tetragonal Pb4MgSe2Te3 in I-4m2 / PET-MAD-S 1.6 (machine-learned potential) / atomic volume: 40 Å^3/atom
tetragonal V2SrNa2O7 in I4/mmm / PBE+U / maximum local spin moment: 0.000 Bohr magnetons
tetragonal Al3Ru3Ti2 in P-4m2, +0.8% biaxial strain in the (100) plane / PET-OMat-S (machine-learned potential) / E_strain: 0.704 meV/atom / mean in-plane stress σ∥ (positive = tensile): 0.943 GPa
cubic perovskite SnPbO3 in Pm-3m, at 7.5 GPa / MACE-MPA-0 (machine-learned potential) / atomic volume: 13 Å^3/atom; vs experiment: SnPbO3 (Fd-3m) at ambient pressure: volume 15.39 Å³/atom (diffraction)
rhombohedral Sn2ZnHgO6 in R3, +2.4% biaxial strain in the (0001) plane / optB88-vdW / E_strain: 13.35 meV/atom / mean in-plane stress σ∥ (positive = tensile): 6.677 GPa
hexagonal VC in P63/mmc, started as wurtzite / GFN1-xTB (tight binding) / relative energy (rocksalt phase = 0): 331.5 meV/atom
Ni2CuInBi in P3m1 / PBEsol / computed VBM–CBM gap: 0.0 eV
rhombohedral Ge5SiN8 in R-3m, +2% biaxial strain in the (0001) plane / PET-OMat-S+D3(BJ) (machine-learned potential) / atomic volume: 10 Å^3/atom